First-principles data

At the PET-OMAD-S (machine-learned potential) level, Mo2TiSiC4 in P3m1, No. 156 (remark: doubtful: it relaxed to a cell whose proportions differ from the given one's by over 8%) shows a cell volume per atom of 12 Å^3/atom. According to MACE-MPA-0 (machine-learned potential), Al2PbGaPt12 in I4/mmm, No. 139 has a cell volume per atom of 16 Å^3/atom. At the PET-MAD-S 1.6 (machine-learned potential) level, Al4Te3SSe2 in Cm, No. 8 shows a cell volume per atom of 32 Å^3/atom. According to r2SCAN meta-GGA, CdZnPd2PtNiSc2 in I2_12_12_1, No. 24 has a cell volume per atom of 16 Å^3/atom. According to r2SCAN+D3(BJ)-ATM, AgZr2Hf in P4/mmm, No. 123 has a cell volume per atom of 21 Å^3/atom. According to r2SCAN meta-GGA, InAlZn2Rh2Ir2 in P-42m, No. 111 has a cell volume per atom of 14 Å^3/atom. At the DFT (PBEsol) level, V4Co4Si3Ge in P-43m shows a cell volume per atom of 13 Å^3/atom. Measurements on Cr2O3 (R-3c) find a volume of 9.64 Å³/atom (diffraction). According to DFT (PBEsol), chromium(III) oxide (Cr2O3) in Immm, No. 71 (remark: not the ground state) has a cell volume per atom of 10 Å^3/atom. At the r2SCAN meta-GGA level, Pd8Ag in I4/mmm shows a cell volume per atom of 15 Å^3/atom. At the r2SCAN meta-GGA level, BiTiSe2 in P-6m2, No. 187 shows a cell volume per atom of 25 Å^3/atom. According to DFT (PBEsol), TiCsSeS2 in P-1, No. 2 has a cell volume per atom of 30 Å^3/atom. At the PET-OMat-S (machine-learned potential) level, Zn2CdMg2Se5 in I-4m2, No. 119 shows a cell volume per atom of 26 Å^3/atom. At the PET-OMat-S (machine-learned potential) level, Zn5Pd6Fe in C2/m, No. 12 shows a cell volume per atom of 14 Å^3/atom. At the r2SCAN meta-GGA level, CoRu5Nb4 in C2/m, No. 12 shows a cell volume per atom of 15 Å^3/atom. At the PET-OMat-S (machine-learned potential) level, AlGaFe3 in R-3m, No. 166 shows a cell volume per atom of 14 Å^3/atom. At the DFT (PBEsol) level, W5MoSrS8 in P1, No. 1 shows a cell volume per atom of 18 Å^3/atom. At the PET-OMAD-S (machine-learned potential) level, Ba8SiGeBr8 in P-1 shows a cell volume per atom of 42 Å^3/atom. At the DFT (PBEsol) level, MnInI3 in C2/m, No. 12 (remark: not the ground state) shows a cell volume per atom of 38 Å^3/atom. According to r2SCAN meta-GGA, Hf2Zr3BN4 in C2/m has a cell volume per atom of 12 Å^3/atom. According to DFT (PBEsol), AlZnHf4N2 in P-6m2, No. 187 has a cell volume per atom of 15 Å^3/atom. Measurements on V2O3 (R-3c) find a volume of 9.91 Å³/atom (diffraction). According to DFT (PBEsol), V2O3 in C2/m has a cell volume per atom of 9 Å^3/atom. According to MACE-MPA-0 (machine-learned potential), Ga6Au5Ag3 in Amm2, No. 38 (remark: doubtful: it relaxed to a cell whose proportions differ from the given one's by over 8%) has a cell volume per atom of 18 Å^3/atom. According to r2SCAN+D3(BJ), GaPd2Ca2 in C2/c, No. 15 has a cell volume per atom of 21 Å^3/atom. At the r2SCAN meta-GGA level, NiCa4S6 in R-3c, No. 167 shows a cell volume per atom of 21 Å^3/atom. At the HSE06 hybrid DFT level, Sr8Te3SeH8 in C2/m, No. 12 shows a cell volume per atom of 22 Å^3/atom. At the DFT (PBEsol) level, RuInSn in P4/mbm shows a cell volume per atom of 20 Å^3/atom. According to SevenNet-l3i5 (machine-learned potential), Ir3Si in I4/mcm, No. 140 has a cell volume per atom of 14 Å^3/atom. According to r2SCAN+D3(BJ), ReVW2S8 in Imm2, No. 44 has a cell volume per atom of 18 Å^3/atom. According to HSE06 hybrid DFT, SnInAgSe4 in Imma, No. 74 has a cell volume per atom of 26 Å^3/atom. According to DFT (PBEsol), Ni3Pt2Co3 in Pmmm, No. 47 has a cell volume per atom of 12 Å^3/atom. At the r2SCAN meta-GGA level, MoNb3Ta in P-1, No. 2 shows a cell volume per atom of 18 Å^3/atom. At the DFT (PBEsol) level, ZnAg5P in P4/mmm, No. 123 shows a cell volume per atom of 17 Å^3/atom.